Task: estimate the HSE06 hybrid DFT result for KScTe₂ [No. 166].
Answer: theoretical direct band gap 2.25 eV

Task: estimate the HSE06 hybrid DFT result for SiP2O7 [P21/c].
Answer: theoretical direct band gap 7.58 eV

Task: estimate the HSE06 hybrid DFT result for Rb₇O₃F [No. 63].
Answer: theoretical direct band gap 2.34 eV

Q: What does HSE06 hybrid DFT give for Al₂V₄O₉ [No. 165]?
A: The theoretical direct band gap is 2.38 eV, the volumetric mass density is 4.66 g/cc and the formation energy ΔEcp relative to the most competing phases is 30 meV/atom.

Q: What does HSE06 hybrid DFT give for AsTeSe₂ [No. 1]?
A: The theoretical direct band gap is 1.14 eV and the theoretical band gap including spin-orbit coupling is 1.01 eV.

Q: What does HSE06 hybrid DFT give for ordered GaSb₀.₇₅P₀.₂₅ [No. 215]?
A: The theoretical direct band gap is 0.90 eV.

Task: estimate the HSE06 hybrid DFT result for zinc diselenide (ZnSe₂) [No. 113].
Answer: theoretical direct band gap 2.43 eV

Q: What does HSE06 hybrid DFT give for MgHgSi₂P₄ [No. 82]?
A: The theoretical direct band gap is 2.22 eV and the theoretical band gap including spin-orbit coupling is 2.19 eV.

Q: What does HSE06 hybrid DFT give for CuGa₂AsTe₂ [No. 119]?
A: The theoretical direct band gap is 0.94 eV and the theoretical band gap including spin-orbit coupling is 0.75 eV.

Task: estimate the r²SCAN+U result for CaV₃O₇ [No. 62].
Answer: theoretical direct band gap 2.34 eV

Q: What does HSE06 hybrid DFT give for SbClOF₈ [No. 33]?
A: The theoretical direct band gap is 5.98 eV.

Task: estimate the HSE06 hybrid DFT result for Ca2GaSbN4 [Pmn21].
Answer: theoretical direct band gap 2.15 eV

Task: estimate the HSE06 hybrid DFT result for Zn₂SnS₄ [No. 121].
Answer: theoretical direct band gap 2.89 eV, volumetric mass density 3.90 g/cc and formation energy ΔEcp relative to the most competing phases 36 meV/atom

Q: What does HSE06 hybrid DFT give for CsNa₂F₃ [No. 71]?
A: The theoretical direct band gap is 7.83 eV.

Q: What does HSE06 hybrid DFT give for Ca₂FePdO₆ [No. 14]?
A: The theoretical direct band gap is 0.48 eV.

As measured, Ag2GeS3 (Cmc21) has a smallest direct gap of 2.13 eV (powder, UV-vis diffuse reflectance).
Q: What does HSE06 hybrid DFT give for Ag₂GeS₃ [No. 36]?
A: The theoretical direct band gap is 1.83 eV.

Task: estimate the HSE06 hybrid DFT result for Na₈As₂Te [No. 71].
Answer: theoretical direct band gap 0.97 eV

Experimentally, AlAs (F-43m) has a smallest direct gap of 3.0 eV (approximate).
Q: What does HSE06 hybrid DFT give for aluminum arsenide (AlAs)?
A: The theoretical direct band gap is 2.93 eV.

Task: estimate the HSE06 hybrid DFT result for Na3BrCl2 [P-3m1].
Answer: theoretical direct band gap 5.53 eV

In experiments on Ni(OH)2 (P-3m1), the optical gap is 3.7 eV (approximate, p-type, discharged electrode material, optical absorption).
Task: estimate the r²SCAN+U+rVV10 result for beta-nickel(II) hydroxide.
Answer: theoretical direct band gap 3.66 eV

Q: What does HSE06 hybrid DFT give for La₂CuFeO₆ [No. 148]?
A: The theoretical direct band gap is 1.62 eV.

Task: estimate the HSE06 hybrid DFT result for Cs2SiP2 [Ibam].
Answer: theoretical direct band gap 2.42 eV

Q: What does HSE06 hybrid DFT give for double perovskite Ba₂YSbO₆?
A: The theoretical direct band gap is 5.73 eV and the theoretical band gap including spin-orbit coupling is 5.72 eV.

Task: estimate the HSE06 hybrid DFT result for sulvanite-type copper vanadium telluride.
Answer: theoretical direct band gap 1.34 eV

Q: What does r²SCAN0 give for HfMoO₄ [No. 13]?
A: The theoretical direct band gap is 3.03 eV, the volumetric mass density is 7.99 g/cc and the formation energy ΔEcp relative to the most competing phases is 66 meV/atom.

Q: What does HSE06 hybrid DFT give for yttrium trifluoride (YF₃) [No. 221]?
A: The theoretical direct band gap is 9.70 eV.

Experiment gives BaSnO3 (Pm-3m) a smallest direct gap of 3.5 eV (cubic perovskite, approximate).
Task: estimate the HSE06 hybrid DFT result for cubic barium tin oxide [No. 221].
Answer: theoretical direct band gap 2.95 eV

Q: What does HSE06 hybrid DFT give for CaMg₂As₂ [No. 164]?
A: The theoretical direct band gap is 2.42 eV and the theoretical band gap including spin-orbit coupling is 1.84 eV.

Q: What does r2SCAN meta-GGA give for CdSiAsP [No. 9]?
A: The theoretical direct band gap is 1.46 eV.

Task: estimate the r2SCAN meta-GGA result for layered hexagonal MgMoN₂.
Answer: theoretical direct band gap 1.78 eV

Q: What does HSE06 hybrid DFT give for silicon monoselenide (SiSe) [No. 36]?
A: The theoretical direct band gap is 1.14 eV.

Q: What does HSE06 hybrid DFT give for Ba₃ZnO₄ [No. 167]?
A: The theoretical direct band gap is 3.49 eV.